DFT results

According to LC-ωPBE, Ba4OSb2 [I4mm] has a calculated E_gap of 5.31 eV.

According to SevenNet-l3i5 (machine-learned potential), HfZr2 [P6/mmm] (-1.5% biaxial strain in the (0001) plane, other dimensions held) has a minimum optical phonon frequency ω_min at the Γ point (imaginary modes negative) of 20.42 1/cm.

In experiments on unstrained PdSe2 (orthorhombic puckered pentagonal layered, Pbca), the highest zone-centre phonon is 271.5 cm⁻¹ (300 K, Raman). According to rev-vdW-DF2, 1T-PdSe2 [P-3m1] (+2% uniaxial strain along [0001], other dimensions held) (remark: without LO-TO splitting) has an ω_max(Γ) of 220 1/cm.

According to SevenNet-l3i5 (machine-learned potential), NiPd5 [P-62m] has a stiffness matrix element C44 of 32.45 GPa, a polycrystalline Poisson's ratio ν (Hill average) of 0.383, a longitudinal sound speed in the polycrystalline material of 4.578 km s⁻¹, a transverse elastic wave velocity in the polycrystal of 1.997 km s⁻¹ and a θD from elastic constants of 273.6 K.

According to HISS, BiLa3O3 [C2/m] has a V/N of 22.4 A^3/atom.

In the lab, unstrained Ca2CuO3 (Immm) shows a band gap of 1.7 eV (electron spectroscopy). According to mTASK, Ca2CuO3 [Immm] (-3% uniaxial strain along [100], other dimensions held) has a calculated E_gap of 0.00 eV.

At the GGA-PBEsol level, CoLa2Sn [R3m] (-0.8% biaxial strain in the (11-20) plane) shows a minimum optical phonon frequency ω_min at the Γ point (imaginary modes negative) of 81.30 1/cm.

At the r²SCAN level, Ga2STe2 [Imm2] (remark: without LO-TO splitting) shows an ω_max(Γ) of 370 1/cm.

At the r²SCAN level, PdNiCu4 [P4/mmm] (remark: doubtful) shows an EPC constant λ of 0.116.

At the HISS level, HfNiTi2 [P4/mmm] shows a calculated E_gap of 0.00 eV.

At the GGA-PBEsol level, Pb2S3SeSn2 [R-3m] (-4.5% uniaxial strain along [0001], other dimensions held) shows a calculated E_gap of 0.00 eV.

At the SCAN level, Ca2MnO6Te [Fm-3m] (remark: not the ground state) shows a maximum site-projected spin moment of 1.995 μB.

According to GGA-PBEsol, Cu2Zn3 [P-3m1] has a V/N of 14.0 A^3/atom.

In the lab, PbO2 (P42/mnm) shows a volume of 13.88 Å³/atom (diffraction). According to HSE, lead(IV) oxide (PbO2) [Fm-3m] has a V/N of 12.2 A^3/atom.

At the r²SCAN level, CdGe2P4Sn [I-4] (on the lattice of CdZnGe2P4) shows a N(E) within ~0.2 eV of EF of 0.533 states/eV per atom.

According to PET-OMat-S (machine-learned potential), gadolinium orthoarsenate (GdAsO4) [I4_1/amd] has a minimum optical phonon frequency ω_min at the Γ point (imaginary modes negative) of 86.03 1/cm.

At the HSE level, CuTa2W [Fm-3m] shows a stiffness matrix element C44 of 84.25 GPa, a polycrystalline Poisson's ratio ν (Hill average) of 0.364, a longitudinal sound speed in the polycrystalline material of 4.435 km s⁻¹, a transverse elastic wave velocity in the polycrystal of 2.051 km s⁻¹ and a θD from elastic constants of 272.0 K.

According to rev-vdW-DF2, HfSnS2Te2 [P3m1] has a minimum optical phonon frequency ω_min at the Γ point (imaginary modes negative) of 18.79 1/cm.

At the LDA level, AlN2Sc [P4/mmm] (at 6 GPa) shows a V/N of 9.4 A^3/atom.

According to MACE-MPA-0 (machine-learned potential), CoFe4Zr [R3m] has a ΔEf of -0.12 eV per atom.

At the r²SCAN level, CdFe3 [Cmmm] (remark: doubtful: a reported test of magnetic order or of stability may not show what is said of it) shows a net spin moment of 2.03 μB per atom.

According to r²SCAN+SOC, Au6Ga3Nb2Ta [Cmmm] has a V/N of 17.0 A^3/atom.

At the HISS level, AuBa6Bi3Cu2 [Immm] shows a calculated direct gap Eg,dir of 0.853 eV and a hole effective mass mh* harmonically averaged over directions of 0.298 m₀.

According to GGA-PBEsol, GeMg2Sb4Si [I-4] (remark: doubtful) has an ε∞ (isotropic average) of 14.87 and a direction-averaged n(0) of 3.856.

According to MACE-MPA-0 (machine-learned potential), C2Fe2La [I4/mmm] (+1.5% biaxial strain in the (001) plane) has a strain energy Es of 3.604 meV atom⁻¹ and an average of the two in-plane principal stresses (tension taken as positive) of 3.160 GPa.

At the r²SCAN level, Ge2HfLaNi2 [P-3m1] (on the lattice of LaTiNi2Ge2) shows a product of resistivity and electron mean free path along the c direction of 16.26 10⁻¹⁶ Ω m².

According to WC, TiNb3Pd8 [Immm] (remark: doubtful: it includes the strain energy of another functional's geometry) has a ΔEf of -0.46 eV per atom.

According to LDA, TaIr2Ni [P4/mmm] has a V/N of 13.7 A^3/atom.

At the GGA-PBEsol level, CHfInSc2 [P4/mmm] shows an intrinsic resistivity at 300 K of 24.6 μΩ-cm.

According to LDA, Bi2ScV2Zr [I4mm] has a V/N of 19.7 A^3/atom.

According to GW (G0W0@r²SCAN), I6InNa2Sb [R3] has a calculated E_gap of 2.25 eV.

At the GGA-PBEsol level, CsIrSe2 [P-3m1] shows a calculated direct gap Eg,dir of 1.188 eV.